DFT results

crystal	symmetry	case	method	result	observed
AlB2-type scandium diboride	-	-	DFT (r2SCAN)	formation energy -0.9 eV/atom	formation enthalpy = -63.3 kcal/mol (298 K)
Fe3CrO6	Cm	-	r2SCAN+U	gain of a spin spiral over the lowest collinear order 8.5 meV per magnetic atom; twist of the spin spiral 311 ° per nm; period of the spin spiral 12 Å	-
NaMoRe2O6	P-1	spin-unpolarized	DFT (r2SCAN)	density 8.37 g/cm³; cohesive energy 5.67 eV/atom	-
W5Mo	Cmmm	-	DFT (r2SCAN)	computed band gap 0.0 eV	-
LiZnIn3Bi4(11-20)	R3m	-	r2SCAN+rVV10	work function 4.3 eV	-
Sr4Sb2O9	P21/c	-	DFT (r2SCAN)	bulk modulus 121 GPa	-
Ta3Ni4Sn4	I-42m	-	DFT (r2SCAN)	volume 19 Å³/atom	-
ZnGa2GeN4	Cmc21	-	DFT (r2SCAN)	density 6.10 g/cm³; cohesive energy 4.25 eV/atom	-
Ba2CuCoN2	P21/m	-	DFT (r2SCAN)	density 5.61 g/cm³; energy above competing phases 14 meV/atom; cohesive energy 4.22 eV/atom	-
LuTaRu4Sn2	P4/mmm	pair: Lu Ta	a learned potential, in random cells that it relaxed and DFT didn't	ordering energy by a learned potential, in cells that it relaxed and DFT didn't 7 meV per atom	-
SrMnO2(SO4)	P-1	-	r2SCAN+U	volume 13 Å³/atom	-
HfW2O6	P21/c	-	DFT (r2SCAN)	volume 12 Å³/atom	-
NaMgIrH6	P4/nmm	-	hybrid DFT (HSE06)	computed least direct gap 5.06 eV; computed band gap with spin-orbit coupling 4.73 eV	-
cristobalite-like boron phosphate	-	-	diffusion Monte Carlo on cohesion (with LDA's fixed nodes, against r2SCAN)	correction by diffusion Monte Carlo to the cohesive energy -0.02 eV per atom	-
Ca3Fe2B4C4AsP	Aea2	-	DFT (r2SCAN)	magnetic moment 0.0 μB/atom	-
Th8PaNi18Ir27	P6/mmm	-	DFT (r2SCAN)	density 15.90 g/cm³; energy above competing phases 43 meV/atom; cohesive energy 6.64 eV/atom; states at Fermi level 0.66 per eV per atom	-
Y4As2Se3	C2/m	-	r2SCAN+rVV10	computed band gap 0.0 eV	-
SiP2ON4	P21	spin-unpolarized	r2SCAN+rVV10	formation energy -1.0 eV/atom	-
Cr2SiOSe4	P-1	-	r2SCAN+rVV10	formation energy -1.1 eV/atom	-
iron(III) oxide (Fe2O3)	P-1	-	r2SCAN linear response	Curie-Weiss temperature by linear response -1388 K; mean-field Curie temperature by linear response 1319 K; spin-wave stiffness by linear response 965 meV Å²	Fe2O3 (hematite, R-3c): Curie-Weiss temperature = -2000 K
TbTiVN4	P212121	-	DFT (r2SCAN)	formation energy -1.5 eV/atom	-
Ba4Mn2As2Te3	I4/mmm	-	r2SCAN+rVV10	magnetic moment 0.0 μB/atom	-
Y4RuPt6Ge6	Im-3m	-	DFT (r2SCAN)	formation energy -1.0 eV/atom	-
dicalcium silicide (Ca2Si)	P4/n	-	r2SCAN+rVV10	formation energy -0.5 eV/atom	Ca2Si (Pnma): formation enthalpy = -168 kJ/mol (powder, 298 K, Knudsen effusion mass spectrometry and microbalance)
TiAu6	C2/m	-	DFT (r2SCAN)	formation energy -0.2 eV/atom	-
NbAl2C3	P3	-	r2SCAN+rVV10	volume 13 Å³/atom	-
CuFeSc2O6	Pmmn	-	r2SCAN+U	density 4.60 g/cm³	-
aluminum monofluoride (AlF)	P4/mmm	-	DFT (r2SCAN)	volume 14 Å³/atom	-
ScHf(CN2)2N	P21/m	-	r2SCAN+rVV10	formation energy -1.0 eV/atom	-
IrTa2O7	Pnma	-	r2SCAN+rVV10	density 9.60 g/cm³; energy above competing phases 57 meV/atom; cohesive energy 6.85 eV/atom; states at Fermi level 0.07 per eV per atom	-
Bi2ZrSnS6	Cmc21	-	r2SCAN+rVV10	volume 26 Å³/atom	-
VOSe	C2/m	-	r2SCAN+rVV10	volume 16 Å³/atom	-